DFT results

alpha-Sn, uniaxially strained by -3% along [110] / PET-MAD-S 1.6 (machine-learned potential) / atomic volume: 35.1 Å^3/atom; vs observed: unstrained Sn (Fd-3m): volume 34.19 Å³/atom (diffraction)
ordered Ga₀.₂₅Al₀.₇₅P₀.₂₅As₀.₇₅ (Cm, monoclinic) / HSE12s / atomic volume: 22.2 Å^3/atom
ZrOsGe (P-62m, hexagonal) / HSE06 / atomic volume: 16.4 Å^3/atom
Pd₂Al (C2/m, monoclinic) / r²SCAN / atomic volume: 14.7 Å^3/atom
GeTa3C3Sn (Amm2) / PET-MAD-S 1.6 (machine-learned potential) / atomic volume: 17.0 Å^3/atom
WRh₂Cu (I4/mmm, tetragonal) / PBEsol / atomic volume: 13.5 Å^3/atom
CaRh₂C₂ (Fddd, orthorhombic) / r2SCAN+SOC / atomic volume: 13.6 Å^3/atom
Sn₂Sb₂Te₃Se₂ (Cm, monoclinic) / PBEsol+D3(BJ) / atomic volume: 28.8 Å^3/atom
LiGaTe₂ (R-3m, rhombohedral) / MS1 / atomic volume: 24.3 Å^3/atom
Fe₂BiSbO₈ (Immm, orthorhombic), uniaxially strained by +1.6% along [100] / r2SCAN+rVV10 / atomic volume: 11.5 Å^3/atom
Ga₂AlB₂As₅ (Cm, monoclinic) / B3LYP / atomic volume: 19.6 Å^3/atom
KNaS (Pnma, orthorhombic) / PBEsol / atomic volume: 33.4 Å^3/atom